First-principles data

compound, symmetry, system, observed, method, remark, result
SnPb3CGe3, Cm, -, -, SevenNet-0 (machine-learned potential), without LO-TO splitting, highest zone-center phonon frequency 454 cm-1
GeSc4Te7, P-3m1, -, -, HSE03, -, calculated band gap 1.09 eV
AlLa, Pm-3m, -, -, PET-OMat-S (machine-learned potential), -, bulk modulus 50 GPa
O2PbZn, P4mm, -2% uniaxial strain along [100], -, DFT (LDA), -, volume 15.6 Å³/atom
GaVO2Se2, P-6m2, -, -, DFT (LDA), doubtful, density of states within about 0.2 eV of the Fermi level 0.553 states/eV per atom
ThNiSn, F-43m, -, -, AM05, -, shear modulus (Hill average) 52.77 GPa; Young's modulus (Hill average) 136.2 GPa; elastic constant C11 233.1 GPa; elastic constant C12 46.04 GPa; elastic constant C44 35.26 GPa
O5SnW, Pm, +1.2% uniaxial strain along [001], -, DFT-PBE, -, volume 13.9 Å³/atom
TiTaW2N4, P3m1, -, -, DFT-PBE, -, density of states within about 0.2 eV of the Fermi level 0.496 states/eV per atom
rock-salt InN, Fm-3m, on the lattice of ZrN, "unstrained InN (wurtzite, P63mc): band gap = 0.69 eV (0 K)", BLYP, doubtful: the gap is so narrow that the bands may be crossed or inverted, calculated smallest direct gap 0.794 eV
PSe3Si, P21/c, -, -, DFT-PBE, -, mean distance from the Si site to its 5 nearest neighbours 2.901 Å
wurtzite AlSb, P63mc, -, AlSb (F-43m): highest zone-centre phonon = 319 cm⁻¹ (infrared reststrahlen reflectivity), DFT-r2SCAN, without LO-TO splitting, highest zone-center phonon frequency 325 cm-1
Al3In2NP4, R3m, at 6 GPa, -, DFT-PBEsol, -, volume 18.9 Å³/atom
Hg3Pb2SeTe4, Imm2, +1.2% shear strain between [001] and [100], -, DFT-HSE06, -, calculated smallest direct gap 1.222 eV
ordered Sn0.25Si0.75, P3m1, -, -, DFT-PBEsol, -, shear modulus (Hill average) 42.29 GPa; Young's modulus (Hill average) 106.5 GPa; elastic constant C11 131.6 GPa; elastic constant C12 51.92 GPa; elastic constant C13 32.15 GPa; elastic constant C33 169.2 GPa
AlGa2N6Sc3, P3m1, +3% biaxial strain in the (0001) plane, -, WC, -, mean electron effective mass 0.25 m_e
NbO4V, Cmmm, at 10 GPa, -, AM05+U, -, density of states within about 0.2 eV of the Fermi level 0.408 states/eV per atom; spin polarisation near the Fermi level 86.13 %; largest spin moment on one atom 1.778 μB